KZnP (space group P-6m2), on the lattice of RbZnP / r2SCAN0+SOC / calculated smallest direct gap: 2.051 eV
Nb2Ta5 (space group R-3m) / PET-OMat-S (machine-learned potential) / mean atomic volume: 18.3 Å³ per atom
GaN2Ti3 (space group P6_3/mmc) / DFT-PBEsol / formation enthalpy: -1.53 eV atom⁻¹
Hg3S6Te2Zn5 (space group P3m1), -1% uniaxial strain along [0001] / DFT-r2SCAN / mean atomic volume: 24.0 Å³ per atom
CaLu2O4 (space group Fd-3m) / DFT-r2SCAN / calculated bandgap: 4.24 eV
AuP2ScSe6 (space group P-31c) / rev-vdW-DF2 / mean atomic volume: 24.0 Å³ per atom
Ir2CuAl (space group P4/mmm) / vdW-DF-C09 / formation enthalpy: -0.40 eV atom⁻¹
HfZr2Co9 (space group R-3m) / MACE-MPA-0 (machine-learned potential) (remark: without LO-TO splitting) / ω_max(Γ): 301 cm⁻¹
C4H5N3O2 (space group P1), -2% uniaxial strain along [010] / rVV10 (remark: doubtful) / electron effective mass m*: 2.41 m_e
RbScGaF7 (space group Immm) / DFT-r2SCAN (remark: doubtful) / direction-averaged hole mass mh (harmonic mean): 5.043 m_e
AlBaBr6 (space group Fm-3m), at 1.5 GPa / MS-B86bl / mean atomic volume: 43.7 Å³ per atom
Pt5V (space group P4/mmm) / optB86b-vdW / density of electronic states g(E) within roughly 0.2 eV on either side of the Fermi level: 1.167 states/eV per atom
Bi2Hf6Zn (space group P-62m) / SevenNet-l3i5 (machine-learned potential) / mean atomic volume: 22.3 Å³ per atom
Mg2NiGa3 (space group R-3m) / DFT-r2SCAN / density: 5.497 g/cc / ⟨dNN⟩: 2.640 Å / length of lattice vector a: 5.249 Å / cell parameter along the c axis: 12.02 Å / average distance from the Ni site to its 6 nearest neighbors: 2.512 Å
SSe4Sr5 (space group Immm) / DFT-PBEsol / mean atomic volume: 29.1 Å³ per atom
C9H9ClN2O2 (space group P-1), +2.4% biaxial strain in the (001) plane / r2SCAN+D3(BJ) / length of lattice vector a: 7.121 Å / b lattice parameter: 7.454 Å / cell parameter along the c axis: 9.105 Å / density: 1.559 g/cc / ⟨dNN⟩: 1.197 Å / shortest Cl nearest-neighbour distance: 1.748 Å; vs experiment: C9H9ClN2O2 (P-1): a = 7.162, b = 7.417, c = 9.469 Å (298 K, X-ray diffraction, on the paper's own axes)